Computed values

[r2SCAN+rVV10] Ir3Pt2P2 (space group I41/amd): magnetic moment per atom = 0.00 μ_B/atom
[r2SCAN+U] Mn3SiO8 (space group C2/c): bulk modulus K = 251 GPa
[r2SCAN+U] Fe2Ti2O7 (space group C2/c): theoretical band gap Eg = 2.29 eV [experiment: Fe2Ti2O7 (phase not stated): optical gap = 2.5 eV]
[r2SCAN+rVV10] CuNbO3(CO2) (space group P-3): crystal density = 3.92 g cm⁻³, E_hull (compound itself excluded from the hull) = 104 meV atom⁻¹, cohesive energy = 5.92 eV per atom
[an independent-particle absorption spectrum (r2SCAN, shifted to HSE06's gap)] Na4CaCd3Zr2O10 (space group P-1), gap: HSE06, wavelength: 589, thickness: 500: theoretical optical absorption edge minus bandgap = 0.50 eV, index of refraction at 589 nm = 1.96, optical anisotropy Δn (589 nm) = 0.079
[r2SCAN meta-GGA] YCrS3 (space group Pnma): crystal density = 4.13 g cm⁻³, E_hull (compound itself excluded from the hull) = 19 meV atom⁻¹, cohesive energy = 5.00 eV per atom
[r2SCAN meta-GGA] AgZrO3 (space group P-1): magnetic moment per atom = 0.00 μ_B/atom
[r2SCAN meta-GGA] beta-ZrSi (space group Cmcm): magnetic moment per atom = 0.00 μ_B/atom
[r2SCAN+U] BaCuFeF6 (space group R-3m): volume = 16.2 A^3/atom
[r2SCAN+rVV10] Zn3NiTe5 (space group P3) (remark: the magnetic order is undecided): magnetic moment per atom = 0.01 μ_B/atom
[r2SCAN+U+rVV10] FeCr2O4 (space group I41/amd): bulk modulus K = 198 GPa [experiment: FeCr2O4 (chromite, spinel, Fd-3m): bulk modulus = 203.3 GPa (single crystal, 298 K, adiabatic)]
[r2SCAN+U] CrTi2O6 (space group P42/mnm): magnetic moment per atom = 0.22 μ_B/atom
[r2SCAN+rVV10] ZrSeS2 (space group P21/m): volume = 22.3 A^3/atom
[r2SCAN+rVV10] Y2Rh3AuCd2 (space group P-4m2), (112) surface: specific surface energy = 1.44 J/m²
[r2SCAN meta-GGA] Y2Ge (space group Pmma): formation energy from the elements = -0.79 eV per atom
[r2SCAN meta-GGA] MgMnGe (space group P4/nmm): volume = 17.5 A^3/atom [experiment: volume = 17.21 Å³/atom (diffraction)]
[PBEsol+DMFT at 600 K with a fixed double counting, paramagnetic] Fe2NiCu (space group P4/mmm), double counting: fixed, bands: pbesol, kelvin: 600: energy gap from paramagnetic DMFT = 0.0 eV, largest long-lived local moment along one axis in paramagnetic DMFT = 2.19 μ_B, largest DMFT instantaneous local moment m_inst along the spin quantisation axis = 2.56 μ_B
[r2SCAN meta-GGA] 2H-SiC (space group P63mc): crystal density = 3.22 g cm⁻³, cohesive energy = 6.44 eV per atom [experiment: density = 3.2 g/cm³ (2H wurtzite, single crystal, X-ray density, X-ray diffraction); SiC (phase not stated): cohesive energy = 6.15 eV per atom]
[r2SCAN meta-GGA] PrZn3WN5 (space group P21): volume = 13.5 A^3/atom
[r2SCAN meta-GGA] La2PdGe2 (space group I41md): formation energy from the elements = -0.96 eV per atom
[r2SCAN meta-GGA] PmUSn3 (space group Cmmm): formation energy from the elements = -0.47 eV per atom
[r2SCAN meta-GGA] Na4MoSe5 (space group P213), no spin: crystal density = 3.62 g cm⁻³, cohesive energy = 3.11 eV per atom
[the relaxation of a second structure type (r2SCAN+rVV10)] CdO (space group F-43m): DFT energy gap change upon transition to the B1 (rock-salt) phase = 0.08 eV, change in volume ΔV/V0 upon conversion to the B1 (rock salt) phase = -20.1 %
[r2SCAN+rVV10] CoNi2Zn2P2S2 (space group Amm2): volume = 15.4 A^3/atom